First-principles data

r2SCAN+rVV10 predicts that GeSi₃C₄ in P3m1 has a ΔHf of -0.1 eV/atom. r2SCAN meta-GGA gives Ti₂V₃Ru₂Cd₃ in P4/mmm a volume of 16 Å3/atom. r2SCAN+rVV10 gives TcCd₇As₁₆ in I222 a bulk modulus B0 of 48 GPa. r2SCAN meta-GGA predicts that Ti₄Al₂Po in P4/nmm has a density ρ of 5.87 g cm⁻³, an energy relative to competing phases of 101 meV atom⁻¹, an E_coh of 4.35 eV/atom and a DOS at EF of 0.56 per eV per atom. r2SCAN meta-GGA predicts that Cd₂Ga₂S₅ in C2 has a volume of 24 Å3/atom. r2SCAN meta-GGA predicts that RhSn (202̄1) in P6/mmm has a WF of 4.6 eV. HSE06 hybrid DFT gives Ga2O3 in Ia-3 a theoretical energy band gap of 4.3 eV. Measurements on Ga2O3 (β, C2/m) find a band gap of 4.7 eV. r2SCAN meta-GGA predicts that CsGdRu₄Si₂As₂ in P4/mmm (remark: the magnetic order is undecided) has a magnetization M of 0.7 μB/atom. r2SCAN+U gives CuMg₈Mn₇O₂₄ in P1̄ a ΔHf of -2.3 eV/atom. r2SCAN+rVV10 gives the (110) surface of HgBeS2 in I-42d a VBM depth below vacuum (semi-local functional) of 6.14 eV and a CBM depth below vacuum (semi-local functional) of 4.25 eV. r2SCAN+rVV10 gives CrSi2-type NbGe₂ a surface energy weighted by Wulff facet area fractions of 1.78 J/m^2, a dominant facet family's share of the equilibrium crystal shape (ECS) area of 48 %, a Wulff shape flatness of 1, an elongation of the equilibrium morphology of 1.1, a sphericity (Wulff construction) of 0.96 and a formation energy at a particle size of 5 nm of -0.147 eV/atom. r2SCAN meta-GGA predicts that MoPt₃ in C2/m has a magnetization M of 0.0 μB/atom. r2SCAN meta-GGA predicts that WNiPd in Pmmn has a ΔHf of 0.0 eV/atom. r2SCAN meta-GGA gives Ti₄Au₆N₃ in P4/mmm (remark: the magnetic order is undecided) a magnetization M of 0.0 μB/atom. r2SCAN+rVV10 gives LiDyTe₂ in R3̄m a density ρ of 6.24 g cm⁻³ and an energy relative to competing phases of -37 meV atom⁻¹. r2SCAN meta-GGA gives Ag2HgSiSeS3 in Cm a density ρ of 5.56 g cm⁻³, an energy relative to competing phases of 29 meV atom⁻¹ and an E_coh of 3.17 eV/atom. r2SCAN meta-GGA gives Li₂MgHfZrN₄ in R3m a theoretical energy band gap of 1.8 eV. HSE06 with spin-orbit coupling predicts that GaAl₂Sb₃ in Imm2 has a theoretical energy band gap of 1.2 eV. r2SCAN meta-GGA predicts that EuZn₇Ni₈(CN)₃₂ in P4̄2m (remark: the magnetic order is undecided) has a magnetization M of 0.1 μB/atom. r2SCAN meta-GGA gives AgPS in Pnma a density ρ of 4.55 g cm⁻³, an energy relative to competing phases of 35 meV atom⁻¹ and an E_coh of 3.23 eV/atom. r2SCAN meta-GGA gives Mg2SnS4 in Pnma a ΔHf of -1.2 eV/atom. r2SCAN meta-GGA predicts that KNa₂Cu₂AgAs₂ in C2/m has a ΔHf of -0.4 eV/atom. r2SCAN meta-GGA gives Mo2Tc2C3 in C2/m a theoretical energy band gap of 0.0 eV. r2SCAN meta-GGA gives Co₆NbTe₃ in P2₁/m a volume of 18 Å3/atom. r2SCAN meta-GGA gives IrCuGa₂ (111) in P4/mmm (remark: perhaps lowered by a distortion) a surface energy of 0.9 J/m^2. r2SCAN meta-GGA gives GaAl₃P₄ in Pmn2₁ a volume of 20 Å3/atom. r2SCAN meta-GGA gives Mn₂CoGa in P4/nmm a magnetization M of 0.3 μB/atom. When Mn2CoGa (F-43m) is measured, the saturation moment per atom is 0.495 μB (polycrystal, 5 K, SQUID). r2SCAN meta-GGA gives spinel Y₂MgSe₄ (100) (remark: may be polar) a surface energy of 0.7 J/m^2. r2SCAN meta-GGA gives BiTe₂ (0001) in P3̄m1 a surface energy of 0.1 J/m^2. r2SCAN+rVV10 gives AlSiSe in R3̄m a density ρ of 3.17 g cm⁻³, an energy relative to competing phases of -18 meV atom⁻¹ and an E_coh of 4.33 eV/atom. HSE06 hybrid DFT gives Y₂S₃ in R3̄c a theoretical minimum direct band gap of 3.70 eV and a theoretical Eg (with SOC) of 3.42 eV. In experiments on Y2S3 (monoclinic, P21/m), the band gap is 2.58 eV. r2SCAN+rVV10, harmonic gives TlPa₃O₈ in R3̄m a lowest zone-centre optical mode frequency calculated with r2SCAN (negative if imaginary) of 36 cm-1, a r2SCAN wavenumber of the highest optical mode at Γ excluding the non-analytical term of 798 cm-1, a lowest wavenumber of the cell-doubling phonons calculated with r2SCAN (negative if imaginary) of 22 cm-1, a most negative vibrational frequency with the r2SCAN meta-GGA (0 if all frequencies are real) of 0 cm-1, a maximum phonon wavenumber at the r2SCAN level of 799 cm-1 and an average phonon frequency ⟨ω⟩ calculated with r2SCAN of 296 cm-1.